compound	space group	case	functional	remark	result	expt.
tetragonal PtGe3Se3Te	P4/mmm	+2% strain along [110], no Poisson relaxation	GGA-PBEsol	-	energy difference ΔE with respect to the unstrained lattice 2.964 meV atom⁻¹; uniaxial stress (tension positive) 2.467 GPa	-
monoclinic LiCaHSnO4	P21	-	MACE-MPA-0+D3(BJ) (machine-learned potential)	without LO-TO splitting	highest-frequency Γ mode without LO–TO splitting 2201 1/cm	-
tetragonal LiCa2LaTi4O12	I4/mmm	-	DFT-LDA	-	density 4.549 g/cm³; average nearest-neighbor distance 2.057 Å; lattice parameter a 5.397 Å; unit-cell parameter c 15.27 Å; mean Ca-site bond distance (CN = 12) 2.690 Å	-
rhombohedral La2NiZnO6	R-3	+3% strain along [0001], no Poisson relaxation	HSE	-	calculated VBM–CBM gap 2.27 eV	-
monoclinic GeZr2O6	C2	uniaxial strain ∥ [001]: +1%	HSE06@PBE	-	calculated min. direct gap 6.248 eV	-
monoclinic ordered W0.125Mo0.875N	Cm	external pressure of 3 GPa	GGA-PBE	-	lattice parameter a 9.933 Å; unit-cell parameter b 5.714 Å; unit-cell parameter c 5.658 Å; density 10.01 g/cm³; average nearest-neighbor distance 2.148 Å; minimum first-shell distance around W 2.166 Å	-
ZrPtS4	P2/m	-1.5% uniaxial strain along [010]	HSE03	-	calculated min. direct gap 1.455 eV	-
tetragonal ordered Ti3In0.5Al0.5C	P4/mmm	-	r²SCAN	-	cell volume per atom 14.8 Å3/atom	-
cubic Y2O3	-	external pressure of 12 GPa	GGA-PBEsol	-	cell volume per atom 13.7 Å3/atom	Y2O3 (Ia-3) at ambient pressure: volume = 14.81 Å³/atom (diffraction)
hexagonal YFeO3	P63/mmc	ferromagnetic	r²SCAN	-	maximum spin magnetic moment on a single atom 4.124 μB	-
Pb3HgS4	P3m1	-	PET-OMat-S (machine-learned potential)	without LO-TO splitting	highest-frequency Γ mode without LO–TO splitting 250 1/cm	-
monoclinic Ga5AlAs6	Cm	-	HSE06@PBE	-	calculated min. direct gap 1.337 eV	-